Calculated properties

Compound; Space group; System; Theory; Remark; Volume [Å³ per atom]; measured
K8AgAuBr6; Immm; -; PBEsol; -; 35.8; -
Sr2Cu2O5; Pbam; +2.4% uniaxial strain along [100]; PET-OMAD-S (machine-learned potential); -; 12.2; -
triclinic Pb4H6Cl10Si4; P-1; -; rVV10; -; 25.2; -
tetragonal intermetallic HfCo6Sn; P4/mmm; -; mBEEF; doubtful; 13.2; -
orthorhombic Y4AsP2Sb; Cmmm; -; r2SCAN; -; 25.1; -
monoclinic ordered Bi2S1.5Te1.5; Cm; ε_biax = +3% in the (0001) plane; r²SCAN+D3(BJ); -; 31.0; -
Ni2BrCl3; P1; P1 order with 50% unlike pairs; rVV10; doubtful: it relaxed to a cell whose proportions differ from the given one's by over 8%; 21.6; -
triclinic CaZrSiGeO7; P1; ε_biax = -2.4% in the (001) plane; r2SCAN; -; 12.6; -
LaYAg3Zn; Cm; +2% biaxial strain in the (100) plane; SevenNet-l3i5 (machine-learned potential); -; 23.5; -
rhombohedral Mg2Zn2S3Te; R3m; -; HSE06; -; 23.4; -
LaScWO6; P312; -; HSE06; -; 13.9; -
monoclinic Bi2SbS2; C2/m; ε_biax = +4.5% in the (001) plane; HSE06; -; 30.3; -
hexagonal Zr4C2SbS; P-6m2; -; TM; -; 16.5; -
CoCrSb; Pnma; -; HSE06; doubtful: it relaxed to a cell whose proportions differ from the given one's by over 8%; 17.8; -
hexagonal intermetallic Co5Al; P-62m; ε_biax = +2% in the (0001) plane; PBEsol; -; 11.0; -
Na2LuScTe4; P2/m; -; B1WC; -; 29.0; -
tetragonal ZnIn2GeAs4; I-42m; -; PBEsol0; -; 24.6; -
rhombohedral CdZn6Se7 (cadmium zinc selenide); R3m; -; HSE06; -; 23.9; -
trigonal Al2Ga2NAs3; P3m1; -; PBEsol; -; 19.8; -
rhombohedral Y5Lu3Sb8 (yttrium lutetium antimonide); R-3m; -; PBEsol; -; 28.0; -
tetragonal La2AsN; P4/mmm; +2.4% [110] uniaxial strain; r2SCAN; -; 25.1; -
tetragonal Ir2SnB2 (iridium tin boride); I4/mmm; -; PBEsol; -; 12.7; -
trigonal CdSnZnSe3 (cadmium tin zinc selenide); P3m1; -; PBEsol; -; 22.2; -
triclinic C3H5N9; P-1; ε_biax = -3% in the (001) plane; r²SCAN+D3(BJ)-ATM; -; 9.4; unstrained C3H5N9 (P-1): volume = 9.92 Å³/atom (150 K, diffraction)
rhombohedral ordered Cd0.25Hg0.75Te; R3m; -; r2SCAN; -; 35.5; -
tetragonal intermetallic V3In; P4/mmm; -; PBEsol; -; 14.8; -
YCr2Si2; I4/mmm; -; PET-OMat-S (machine-learned potential); -; 16.1; -
rhombohedral Sc3C2 (scandium carbide); R-3m; under an applied pressure of 15 GPa; MACE-MPA-0 (machine-learned potential); -; 14.2; -
IrMn3Ag2; Pm; -2% biaxial strain in the (001) plane; PBEsol; -; 14.3; -
15R-carborundum; -; -1.6% [1-100] uniaxial strain; PBEsol; -; 10.2; unstrained SiC (P3m1): volume = 10.35 Å³/atom (diffraction)
BaCoC2O6; R-3m; spins alternating (0001) planes; r2SCAN; -; 12.2; -
trigonal VWMoSe6 (vanadium tungsten molybdenum selenide); P3m1; -; LDA; doubtful; 19.0; -